First-principles data

* Ba2Cu3O4Br2 (I4/mmm), compare: mixture: DFT-LDA V_LDA 19.28 Å³/atom, formation energy in the local density approximation -1.610 eV/atom, maximum atomic moment m_max within the LDA 0.34 μ_B; vs expt.: volume = 20.31 Å³/atom (diffraction)
* In₇Ni₁₄Co (Amm2, no. 38), compare: mixture: DFT-LDA V_LDA 13.16 Å³/atom, formation energy in the local density approximation -0.117 eV/atom, maximum atomic moment m_max within the LDA 1.09 μ_B
* La₂SeS₂ (P3̄m1, no. 164), compare: structure: DFT-LDA V_LDA 26.21 Å³/atom, formation energy in the local density approximation -2.171 eV/atom
* ScNiAsO₆ (P312, no. 149), compare: mixture: DFT-LDA V_LDA 9.70 Å³/atom, formation energy in the local density approximation -2.061 eV/atom
* WCa₂SrO₆ (R3, no. 146), compare: mixture: DFT-LDA V_LDA 12.96 Å³/atom, formation energy in the local density approximation -3.147 eV/atom
* YPtIn2 (Cmcm), compare: elements: DFT-LDA V_LDA 20.82 Å³/atom, formation energy in the local density approximation -0.831 eV/atom
* Ni₃CaO₆ (C2/m, no. 12), compare: mixture: DFT-LDA V_LDA 10.98 Å³/atom, formation energy in the local density approximation -1.531 eV/atom, maximum atomic moment m_max within the LDA 0.72 μ_B
* FeTaAs (Pnma, no. 62), compare: mixture: DFT-LDA V_LDA 13.22 Å³/atom, formation energy in the local density approximation -0.496 eV/atom, maximum atomic moment m_max within the LDA 0.00 μ_B
* Zn2Si2BN5 (P21), compare: mixture: DFT-LDA V_LDA 9.00 Å³/atom, formation energy in the local density approximation -1.070 eV/atom
* TaCsTe₃ (P6₃/mmc, no. 194), compare: unasked: DFT-LDA V_LDA 32.57 Å³/atom, formation energy in the local density approximation -0.597 eV/atom
* double perovskite OsBa₂LiO₆, compare: elements: DFT-LDA V_LDA 12.44 Å³/atom, formation energy in the local density approximation -2.416 eV/atom, maximum atomic moment m_max within the LDA 0.00 μ_B; vs expt.: volume = 13.31 Å³/atom (diffraction)
* B2 AlNi (Pm3̄m, no. 221), compare: mixture: DFT-LDA V_LDA 11.36 Å³/atom, formation energy in the local density approximation -0.705 eV/atom; vs expt.: volume = 11.96 Å³/atom (diffraction), formation enthalpy = -28.3 kcal/mol (CsCl type, 298 K)